Q: What does PBEsol give for SnC in P63mc?
A: The volume is 16 Å³/atom.

Task: estimate the optB88-vdW result for wurtzite gallium nitride in P6$_{3}$mc, #186.
Answer: volume 12 Å³/atom
Experiment gives it a volume of 11.52 Å³/atom (diffraction).

Task: estimate the PBEsol result for In6Se7 in P21/m (+2% uniaxial strain along [100]).
Answer: volume 25 Å³/atom
Experiment gives unstrained In6Se7 (P21) a volume of 25.55 Å³/atom (diffraction).

Task: estimate the MACE-MPA-0 (machine-learned potential) result for WP in P-6m2.
Answer: volume 14 Å³/atom
Experiment gives WP (Pnma) a volume of 14.39 Å³/atom (diffraction).

Q: What does PBE+U give for monoclinic Cd1 Co1 F6 Fe1 in C2/c, #15?
A: The volume is 14 Å³/atom.

Task: estimate the SevenNet-0 (machine-learned potential) result for tetragonal O4 Ta1 Ti1 in I$\bar{4}$m2, #119 (-1.5% strain applied along the [100] axis).
Answer: volume 13 Å³/atom

Task: estimate the PBEsol result for ZnMn2O4 in I41/amd (-2.4% uniaxial strain along [001]) (remark: not the ground state).
Answer: volume 11 Å³/atom
Experiment gives unstrained ZnMn2O4 (I41/amd) a volume of 10.80 Å³/atom (diffraction).

Task: estimate the vdW-DF-cx result for monoclinic Al3 Cu3 Ir2 in C2/m, #12.
Answer: volume 13 Å³/atom